r2SCAN+rVV10 run on HfO₈Sn₃ [I4̄2m, #121], pressure: 10 GPa finished: hole mass (harmonic mean over directions) = 1.473 m_e
PBE run on Y3Rh2Ni2Ge4 [Immm] finished: volume = 18.4 Å³ per atom
LDA run on nickel finished: density of states within about 0.2 eV of the Fermi level = 1.692 states/eV per atom, mean Fermi velocity = 2.802 10⁵ m/s, spin polarisation near the Fermi level = -78.49 %, largest spin moment on one atom = 0.626 μB [experimental value: ordered moment = 0.62 μB (for Ni, neutron scattering)]
PBE run on LaGdO2S [P3m1] finished: formation energy = -3.16 eV per atom
MACE-MPA-0 (machine-learned potential) run on CuGe₃Se₃Te [P4/mmm, #123] (remark: without LO-TO splitting) finished: highest zone-center phonon frequency = 123 cm⁻¹
PET-OMat-S (machine-learned potential) run on CoPd [Imma, #74] finished: formation energy = 0.08 eV per atom
PBEsol run on ordered Si₀.₅Ge₀.₅ [P3m1, #156], pressure: 3 GPa (remark: without LO-TO splitting) finished: highest zone-center phonon frequency = 495 cm⁻¹ [experimental value: Si0.5Ge0.5 (diamond-type random alloy, Fd-3m): highest zone-centre phonon = 490 cm⁻¹ (film, 300 K, Raman scattering)]
LAK run on AlAs₂B [I2₁2₁2₁, #24], uniaxially strained by -3% along [001], zero transverse strain finished: hole mass (harmonic mean over directions) = 0.274 m_e